[r2SCANh] indium(III) phosphide: Debye temperature T_D = 310 K [measured: Debye temperature = 420 K (cubic, 300 K)]
[r2SCANh] hcp thulium in No. 194 (remark: perhaps far from converged in the k-mesh): Debye temperature T_D = 212 K [measured: Debye temperature = 200 K (compiled low-temperature limit)]
[r2SCANh] orthorhombic lanthanum nickel carbide in No. 38: Debye temperature T_D = 496 K [measured: Debye temperature = 450 K (orthorhombic Amm2, ceramic, calorimetric, specific heat)]
[HSEsol] monoclinic boron carbide in No. 8: Debye temperature T_D = 1551 K [measured: B4C (rhombohedral, R-3m): Debye temperature = 1300 K]